DFT results

GaAlAs2 in P3m1, No. 156, -0.8% biaxial strain in the (0001) plane by GW (G0W0@PBE) → computed band gap 1.6 eV
Pb3Ge3WO12 in R3, No. 146 by PBE0@PBE → computed Eg^dir 5.797 eV
Mo3ReS5Se3 in P3m1 by LDA (remark: doubtful: it includes the strain energy of another functional's geometry) → formation energy per atom -0.8 eV atom⁻¹
SnWO5 in Pm, +1.6% biaxial strain in the (001) plane, other dimensions held by r²SCAN → direction-averaged hole mass mh (harmonic mean) 2.064 m0, ΔE vs. the undeformed cell 8.749 meV per atom, mean in-plane stress σ∥ (positive = tensile) 6.346 GPa
zinc blende AlP by PBEsol0 → computed Eg^dir 4.780 eV; vs experiment: smallest direct gap 3.62 eV (zincblende, 298 K)
Zr2S3Se in P-3m1, No. 164 by GFN1-xTB (tight binding) (remark: doubtful: it relaxed to a cell whose proportions differ from the given one's by over 8%; without LO-TO splitting) → highest Γ-point phonon frequency 340 cm⁻¹
Ca3SnI8 in P3m1, No. 156, -1% biaxial strain in the (0001) plane by HSE06@PBE → computed band gap 2.7 eV
In5Sn in R32, No. 155, on the lattice of Hg5Sn by GGA-PBE → electronic density of states near the Fermi level (within about 0.2 eV) 0.498 states/eV per atom
NaZnAs in P4/nmm by GGA-PBEsol → volume per atom 20 Å^3/atom
PbZnSe2 in R3m, No. 160 by LDA → volume per atom 26 Å^3/atom
GaAlO3 in R3c, -3% uniaxial strain along [0001] by GGA-PBEsol → ΔE vs. the undeformed cell 8.922 meV per atom, uniaxial normal stress (compression negative) -9.993 GPa
HfZrTi2O8 in C222, No. 21, -1% biaxial strain in the (100) plane by r²SCAN → volume per atom 13 Å^3/atom
MnAu2 in I4/mmm, No. 139, at 5 GPa by GGA-PBE → net magnetization 1.3 Bohr magnetons per atom; vs experiment: MnAu2 (I4/mmm) at ambient pressure: saturation moment per atom 1.16 μB (in a saturating field, field-induced ferromagnetic state, above 20 kOe)
Ru2NiSi6 in I4/mmm, No. 139 by PET-OMat-S (machine-learned potential) → arithmetic mean of the Voigt and Reuss shear moduli 30.47 GPa, isotropic Young's modulus in the Voigt–Reuss–Hill (VRH) scheme 86.10 GPa, C11 192.4 GPa, C12 141.5 GPa, C13 154.8 GPa, C33 194.9 GPa
RbF in P6_3/mmc, No. 194 by GGA-PBE → lowest ω_opt(Γ) (< 0 if imaginary) 60.95 cm⁻¹
W3MoSe2Te6 in Pm, No. 6, -0.5% biaxial strain in the (001) plane by PBE+D3(BJ) → longest Te–X distance (X = first-shell neighbor) 2.813 angstrom, out-of-plane strain ε⊥ for the (001) orientation 0.652 %
Ni2AuSn in P4/mmm, No. 123 by GGA-PBEsol → electronic density of states near the Fermi level (within about 0.4 eV) 0.615 states/eV per atom
rock-salt CdTe in Fm-3m by AM05 (remark: without LO-TO splitting) → highest Γ-point phonon frequency 83 cm⁻¹; vs experiment: CdTe (F-43m): highest zone-centre phonon 141 cm⁻¹ (Raman scattering)
CsCu3S2 in P-3m1, No. 164, -4.5% uniaxial strain along [1-100], other dimensions held by GGA-PBE → static k value 7
willemite-II Si3N4, at 3 GPa by TPSS → volume per atom 10 Å^3/atom; vs experiment: Si3N4 (P63/m) at ambient pressure: volume 10.39 Å³/atom (200 K, diffraction)
CuGaW2O8 in P2, No. 3, +1.5% shear strain between [001] and [010] by GGA-PBEsol → ΔE vs. the undeformed cell 0.571 meV per atom, stress in shear 1.142 GPa
ScGe2SbTe5 in P3m1, -1% biaxial strain in the (0001) plane by rev-vdW-DF2 → ΔE vs. the undeformed cell 1.597 meV per atom, mean in-plane stress σ∥ (positive = tensile) -0.885 GPa
Ru4CuAl5 in P-6m2, No. 187, on the lattice of Ag4CuAl5 by LDA → electronic density of states near the Fermi level (within about 0.2 eV) 0.696 states/eV per atom
WMoS3Se in P3m1 by GFN1-xTB (tight binding) → volume per atom 18 Å^3/atom